Simulation summary

With r2SCAN meta-GGA, we obtain for ordered Al0.75In0.25As0.25Sb0.75 (Cm, no. 8) a mean bond length at the In site for 4-fold coordination of 2.774 Å and a mean bond length at the Al site for 4-fold coordination of 2.628 Å.
Calculations on the (001) surface of CaInF6 (Fm-3m) (4.3 Å film) with DFT (PBEsol) yield an electron work function of 9.23 eV.
With HSE12s, we obtain for C6Hf3Nb2Ta(010) surface (C2/m, no. 12) (thickness t = 4.8 Å) a theoretical VBM–CBM gap of 0.00 eV.
With DFT (PBEsol), we obtain for IrTe6V2 (C2/m, no. 12) a volume of 23.5 A^3/atom.
Calculations on a sheet of Se4SnTi (P2/c, no. 13) (thickness of 2 layers) with MGGAC yield a VBM depth below vacuum of 6.50 eV.
With vdW-DF3-opt2, we obtain for PbSe2Sr(110) surface (P4/mmm, no. 123) (thickness t = 15.4 Å) a theoretical VBM–CBM gap of 0.97 eV.
Calculations on GeMn2Rh3 (P-3m1, no. 164) with DFT (PBEsol) yield a heat of formation of -0.33 eV per atom.
With r2SCAN meta-GGA, we obtain for Fe substituting for Ir in Ca2RuIrSn4 (Amm2) (1 in 4) an electronic DOS in a window of about ±0.4 eV centered on the Fermi energy of 0.440 states/eV per atom, a spin polarisation near the Fermi level of -3.55 %, a net magnetic moment of the simulation cell (spin only) of 2.348 μB and a maximum spin magnetic moment on a single atom of 2.638 μB.
Calculations on β-Mn-type Al2CMo3 with rMS-RPBEl yield an electronic DOS in a window of about ±0.4 eV centered on the Fermi energy of 0.646 states/eV per atom.
With HSE06 hybrid DFT, we obtain for a neutral missing S atom (VS) (next to 2 Mn and 1 Ti) in a sheet of Mn2S6Ti (27-site supercell) (remark: doubtful: the run may have ended in a false, metastable or unconverged electronic or spin state) a CBM depth below vacuum of 5.33 eV.
Calculations on CrGeTa (P-62m, no. 189) with MACE-MPA-0 (machine-learned potential) yield an arithmetic mean of the Voigt and Reuss shear moduli of 87.48 GPa, a Young's modulus E in the Hill approximation of 230.5 GPa, a c11 of 320.2 GPa, a c12 of 150.5 GPa, a c13 of 173.4 GPa and a c33 of 263.5 GPa.
Calculations on YCuHf2N4 (Cmcm) with PET-OMAD-S (machine-learned potential) yield a volume of 11.7 A^3/atom.
Calculations on Ga6P5Sb (Cm) with r2SCAN meta-GGA yield a directionally averaged hole effective mass (harmonic mean) of 0.208 mₑ.
With rVV10, we obtain for ordered In0.5Ga0.5Se0.5Te0.5 (P3m1, no. 156) (remark: doubtful: it relaxed to a cell whose proportions differ from the given one's by over 8%; without LO-TO splitting) a highest optical phonon frequency at Γ of 226 cm^-1.
Calculations on L12 FePd3 (Pm-3m, no. 221) with r2SCAN meta-GGA yield a length of lattice vector a of 3.860 Å. As measured, it has a = 3.854 Å (ordered AuCu3 type, 296 K, X-ray powder diffraction).
Calculations on Ti substituting for In in zinc-blende InSb (F-43m) (1 in 16) with WC (remark: doubtful) yield a ΔE_sub of 0.90 eV.